DFT results

ZrPtGe (zirconium platinum germanide) in F-43m, under 6 GPa pressure by PBEsol => cell volume per atom 18.5 A^3/atom; vs measured: ZrPtGe (Pnma) at ambient pressure: volume 16.91 Å³/atom (295 K, diffraction)
Y2RuZn2 in I4/mmm by BEEF-vdW => cell volume per atom 20.6 A^3/atom